Calculated properties

Nb2MoN3 in P-6m2 by r2SCAN -> lattice parameter along the a axis 2.948 Å, unit-cell edge length c 16.65 Å
(010) Pd5NiGeSi2 surface in Amm2, #38, slab thickness = 22.5 Å by HSE06 -> D(E) averaged from about 0.2 eV below to about 0.2 eV above EF 0.166 states/eV per atom
NiCuSn6 in R-3, Co substituting for Ni, 1 in 4 by BLYP -> D(E) averaged from about 0.4 eV below to about 0.4 eV above EF 0.488 states/eV per atom
SrSm2Al2O7 in I4/mmm, #139 by PBEsol -> elastic stiffness constant C13 125.4 GPa, elastic stiffness constant C33 284.8 GPa, elastic stiffness constant C44 103.4 GPa, maximum site-projected spin moment 4.953 Bohr magnetons, polycrystalline Poisson's ratio ν (Hill average) 0.261; vs observed: Poisson's ratio = 0.223 (polycrystal, sound velocity)
Sc3NO3 in P2_1/m, #11, C atom occupying a N lattice site (C_{N}), 1 out of 4 by PBEsol -> total magnetic moment per cell 1 Bohr magnetons, maximum site-projected spin moment 0.442 Bohr magnetons
La2Pt3NiAl4 in P-4m2, #115, neutral Pt vacancy (V_{Pt}) (5-fold site), 30-atom supercell by r²SCAN+rVV10 -> D(E) averaged from about 0.4 eV below to about 0.4 eV above EF 0.689 states/eV per atom
Nb2WSi6 in C222, #21 by MACE-MPA-0 (machine-learned potential) -> ΔEf -0.48 eV atom⁻¹
AgNiO2, thin film exposing the (001) face, roughly 7 angstroms thick, using the ordered phase's crystallographic axes, outermost silver atoms replaced by copper by r2SCAN -> workfunction 5.30 eV
Pd5AuIn6 in P2/m by PET-OMAD-S (machine-learned potential) (remark: doubtful) -> bulk modulus B0 120 GPa
Fe6IrGa in R-3m by mBEEF -> D(E) averaged from about 0.4 eV below to about 0.4 eV above EF 0.564 states/eV per atom, degree of spin polarisation around EF -27.26 %, maximum site-projected spin moment 2.940 Bohr magnetons
(10-10) Sc4Rh2NiGa surface in R-3m, #166, slab thickness = 3.9 Å by HSE06 -> calculated energy band gap 0.00 eV
In4S2Se3Te, 2D sheet by PBEsol (remark: doubtful) -> VBM depth below vacuum 5.77 eV
ScZr3O in R-3m, W substituting for Zr, 1 in 21 by HSE06 -> D(E) averaged from about 0.4 eV below to about 0.4 eV above EF 0.733 states/eV per atom
PtAu3 in P-6m2, #187 by EAM (force field) -> volume per atom 17.6 A^3/atom
(001) ScHf4N4 surface in I4/m, #87, slab thickness = 9.0 Å by PET-OMat-S (machine-learned potential) -> surface formation energy 1.32 J m-2
Mg2B in P-3m1, #164, Al atom occupying a B lattice site (Al_{B}), 1 out of 18 by r2SCAN -> lattice parameter along the a axis 3.193 Å, unit-cell edge length c 11.08 Å, average distance from the impurity site to the 3 nearest atoms 2.038 Å, relative change in volume per atom 3.129 %